Formula & Symmetry & System & Functional & Remark & Result & lab value \\
\hline
Fe3Co4Pt3Ni2 & Pm, no. 6 & Al_Ni center (13-fold site), 1 out of 6 & r²SCAN & - & lattice parameter a 6.461 Å; unit-cell parameter b 2.801 Å; c-axis lattice parameter 8.418 Å; average bond length at the dopant site (13 nearest neighbors) 2.671 Å; ΔV/V (per-atom volumes) 0.589 % & - \\
Pb3SeTe2 & C2/c, no. 15 & (010) surface plane, 13.4 Å slab & HSE & - & ionization energy 5.0 eV & - \\
TaRu5Si4 & P4/mmm, no. 123 & (110) surface plane, 8.2 Å slab & HSE & - & work function φ 4.8 eV & - \\
Ti3AuAl2 & Cmmm, no. 65 & (010) surface plane, 17.6 Å slab & EAM (force field) & - & surface energy σ 1.0 J/m^2 & - \\
Sr3Au4Cu2 & C2/m & neutral Cu vacancy, 27-atom cell, from the pure elements & mBEEF & doubtful: it includes the strain energy of another functional's geometry & energy of formation 0.2 eV & - \\
K4Sc2In2PO7 & Cm, no. 8 & pair in the close arrangement & HSE12s & doubtful: it includes the strain energy of another functional's geometry & binding energy E_b of the defect pair (negative for attraction) -2.346 eV & - \\
copper(I) oxide & P43212, no. 96 & (101) surface plane, 10.5 Å slab & HSE & doubtful: the cells may differ in a second way, such as a distortion that only some of them made, so their differences needn't come from the stated change & calculated VBM–CBM gap 1.4 eV & bulk Cu2O (cuprite, Pn-3m): band gap 2.0 eV \\
clinopyroxene magnesium metagermanate & C2/c, no. 15 & Ni_Mg center (site 1 of 2), 1 out of 8 & r2SCAN+rVV10 & - & total magnetic moment per cell 2 μ_B; largest atomic spin magnetic moment 1.690 μ_B & - \\
Ba2CuTeO6 & I4/mmm, no. 139 & Va_O[0] center (5-fold site), 30-site supercell & HISS & - & total magnetic moment per cell 2.115 μ_B; largest atomic spin magnetic moment 0.811 μ_B & - \\
MoCoNi2 & Cmcm, no. 63 & - & r²SCAN & - & electronic density of states near the Fermi level (within about 0.2 eV) 0.835 states/eV per atom & - \\
In3N2As & Cm, no. 8 & Va_N[0] center (site 4 of 4), 36-site supercell & GGA-PBEsol & - & electronic density of states near the Fermi level (within about 0.4 eV) 0.165 states/eV per atom & - \\
iron diboride & - & slab model of the (10-10) surface, ~10 Å thick & GGA-PBEsol & - & lattice parameter a 2.787 Å; unit-cell parameter b 6.703 Å; mean nearest-neighbour (NN) spacing 1.831 Å; thickness t measured between outermost atomic centres 7.747 Å & - \\
ordered PbS0.5Te0.5 & P-1, no. 2 & Sb_Pb center (next to 4 S and 2 Te), 1 out of 16 & r2SCAN+rVV10 & - & calculated maximum bandgap in the neighbourhood of the Fermi energy 0.604 eV; calculated HOMO-LUMO gap 0.000 eV & - \\
Cs2LiFeCl6 & - & slab model of the (110) surface, ~14 Å thick & r²SCAN & not the ground state & ionization energy 6.8 eV & - \\
3C-SrIrO3 & - & (001) surface plane, 5.5 Å slab & r²SCAN & - & mean nearest-neighbour (NN) spacing 2.048 Å; distance between the top and bottom atomic planes of the slab 5.050 Å; shortest interatomic contact 1.863 Å & - \\
Y8CSe3S4 & R-3m, no. 166 & - & rSCAN & - & electronic density of states near the Fermi level (within about 0.4 eV) 0.338 states/eV per atom & - \\
ordered Mg0.4Cd0.2Zn0.4O & I-4m2, no. 119 & Y_Mg center, 1 out of 10 & r2SCAN+D3(BJ) & - & calculated maximum bandgap in the neighbourhood of the Fermi energy 1.565 eV; calculated HOMO-LUMO gap 0.000 eV & - \\
L12 trinickel silicide & - & - & SCAN+rVV10 & doubtful: it includes the strain energy of another functional's geometry & E_f -0.5 eV atom⁻¹ & formation enthalpy -149 kJ/mol (298 K) \\
Rb3AuSn4 & Pmmn, no. 59 & Ni_Au center, 1 out of 4 & DSH & - & total magnetic moment per cell 1 μ_B; largest atomic spin magnetic moment 1.000 μ_B & - \\
ordered Hf0.25Zr0.5Ti0.25Se2 & C2/m, no. 12 & - & PET-OMat-S (machine-learned potential) & doubtful: it includes the strain energy of another functional's geometry & E_f -1.3 eV atom⁻¹ & - \\
AuIn8 & I4/mmm & (100) surface, 9.8 Å film & GGA-PBEsol & - & mean nearest-neighbour (NN) spacing 3.007 Å; distance between the top and bottom atomic planes of the slab 7.990 Å; shortest interatomic contact 2.920 Å & - \\
ordered ReS1.5Se0.5 & P-1, no. 2 & two-dimensional crystal, 2-layer-thick film & r2SCAN+D3(BJ) & - & ionization energy 5.8 eV & - \\
SrCa2Au3 & P4/mmm, no. 123 & (110) surface plane, 5.1 Å slab & HISS & doubtful & electronic density of states near the Fermi level (within about 0.2 eV) 0.599 states/eV per atom & - \\
Ca2RhIn3 & R-3m, no. 166 & Ca_Rh[0] center, 24-site supercell & OFR2 & - & electronic density of states near the Fermi level (within about 0.4 eV) 0.503 states/eV per atom & - \\
polonium tetraiodide & P-1, no. 2 & Br_I center (2-fold site), 1 out of 24 & r2SCAN+D3(BJ) & - & ΔE_sub -0.2 eV & - \\
Heusler DyPd2In & - & - & GAM & - & V/N 21 Å³/atom & volume 18.97 Å³/atom (diffraction) \\
SrNi2ZnF8 & Cmmm, no. 65 & H_F center (next to 2 Ni and 1 Zn), 1 out of 32 & GGA-PBEsol & doubtful: two programs disagree under PBEsol & calculated maximum bandgap in the neighbourhood of the Fermi energy 0.485 eV; calculated HOMO-LUMO gap 0.485 eV & - \\
InAsF6 & R-3, no. 148 & (11-20) surface plane, 3.8 Å slab & GGA-PBEsol & - & ionization energy 7.8 eV & - \\
ordered NaAl0.25Ga0.75PH & Cm, no. 8 & - & PET-MAD-S 1.6+D3(BJ) (machine-learned potential) & - & transverse acoustic velocity v_T in polycrystalline form 3.346 km s⁻¹; elastic-constant Debye temperature T_D 430.0 K & - \\
ordered In0.5Ga0.5AlO3 & C2/c, no. 15 & (001) surface plane, 10.4 Å slab & TM & doubtful: it includes the strain energy of another functional's geometry & surface energy σ 1.2 J/m^2 & - \\
Y2PTe & P63/mmc & (11-20) surface, 4.1 Å film & GGA-PBEsol & - & surface energy σ 1.0 J/m^2 & - \\
Rb2SrSnTe4 & I-42m, no. 121 & (001) surface plane, 11.9 Å slab & HSE & - & ionization energy 5.5 eV & - \\